First-principles data

With HSE, we obtain for Li7Mn5O12 in P2/m (-3% (100) biaxial strain, out-of-plane dimension fixed) a magnetic moment per atom of 0.50 μB per atom. Calculations on NaPuCO5 in P6_3/mmc (+3.6% (11-20) biaxial strain, out-of-plane dimension fixed) with GGA-PBEsol yield an average nearest-neighbor distance of 1.683 angstrom, a minimum distance from Na to its nearest neighbors of 2.912 angstrom and a longest center-to-vertex distance in the Na coordination polyhedron of 3.099 angstrom. With GGA-PBEsol, we obtain for Y5Mo2O12 in C2/m (+1.5% strain applied along the [100] axis) a maximum local spin moment of 0.313 Bohr magnetons, a strain-induced change in total energy of 1.909 meV per atom and a uniaxial stress (+ tensile, − compressive) of 3.381 GPa. With r²SCAN, we obtain for Ir2RhAl4 in R-3m a lattice constant a of 4.203 angstrom, a c of 20.25 angstrom, a crystallographic density D_x of 9.572 g/cm³ and an average nearest-neighbor distance of 2.518 angstrom. Calculations on ZrGeO4 in P4/nbm (under biaxial strain of -1% in the (001) plane) with r2SCAN+D3(BJ) yield a V/N of 10.1 Å³/atom. In the lab, unstrained ZrGeO4 (I41/a) shows a volume of 10.41 Å³/atom (diffraction). With GGA-PBEsol, we obtain for Sr3Fe2O4Cl2 in I4/mmm a bulk modulus B_0 of 69 GPa. Calculations on WGe4C5 in R3m (on the lattice of WSi4C5) with GGA-PBEsol yield a D(E) averaged from about 0.2 eV below to about 0.2 eV above E_F of 0.131 states/eV per atom. With PET-OMat-S (machine-learned potential), we obtain for Sc5RuAu4 in P4/mmm a frequency of the lowest Γ-point optical mode (negative values denote imaginary frequencies) of 37.98 cm-1. Calculations on Na2Se5 in C2/m with GGA-PBEsol (remark: without LO-TO splitting) yield an ω_max(Γ) of 234 cm-1. With HSE, we obtain for BaInSiF in P4/nmm a calculated band gap E_g of 0.00 eV. With HSE, we obtain for a nanosheet of Ge2Bi2S5 a conduction band minimum below the vacuum level of 5.02 eV. Calculations on CaInVF6 in P312 with PET-OMat-S (machine-learned potential) yield a VRH shear modulus G of 10.97 GPa, a Young's modulus (Voigt–Reuss–Hill average) of 29.04 GPa, a second-order elastic constant C11 of 62.68 GPa, a second-order elastic constant C12 of 37.77 GPa, a second-order elastic constant C13 of 16.73 GPa and a second-order elastic constant C33 of 23.71 GPa. With MACE-MPA-0 (machine-learned potential), we obtain for TaMo2O8 in C2/m a bulk modulus B_0 of 31 GPa. Calculations on Eu2O2Se in P-3m1 (+1.5% strain applied along the [11-20] axis) with GGA-PBEsol yield a V/N of 18.1 Å³/atom. Calculations on Hg5Se4Te in R3m (+3% (0001) biaxial strain, out-of-plane dimension fixed) with HSE yield a calculated band gap E_g of 0.00 eV. Calculations on Mg2GaVO6 in R3 (cell parameters taken from Mg2InVO6) with evGW0@r2SCAN yield a calculated band gap E_g of 4.48 eV.